1. Pb₆STe₅ in P3̄m1: LDA bulk modulus 51 GPa
2. delafossite CuScO₂ in R3̄m, +1.5% biaxial strain parallel to (112̄0): PBEsol theoretical smallest direct gap 2.171 eV; vs experiment: unstrained CuScO2 (3-layer polytype, R-3m): optical gap 3.88 eV (powder, UV-vis absorption spectra)
3. Ga5P2As2Sb in R3m, +1% biaxial strain in the (10-10) plane: PBEsol volume 23.0 Å³ per atom
4. CoNi3Cu2Sn2 in Fmmm, at 6 GPa: PBEsol lowest optical phonon at the zone centre (negative if imaginary) 78.16 cm⁻¹
5. AlZnTa₂ in I4/mmm, constrained to the Ta₂AuAl lattice: r²SCAN mean distance to the nearest neighbour 2.767 Å, mean distance from the Zn site to its 12 nearest neighbours 2.880 Å
6. Cd₄Zn₂SeTe₅ in P3m1, -3% biaxial strain parallel to (0001): HSE06 lowest optical phonon at the zone centre (negative if imaginary) 20.56 cm⁻¹
7. Al₇As₂Sb₅ in R3m, ε = +2% along [112̄0], all other strain components zero: PBEsol lowest optical phonon at the zone centre (negative if imaginary) 30.93 cm⁻¹
8. MgGa2HfO6 in R3, +2.4% uniaxial strain along [11-20]: r2SCANh+SOC theoretical smallest direct gap 5.183 eV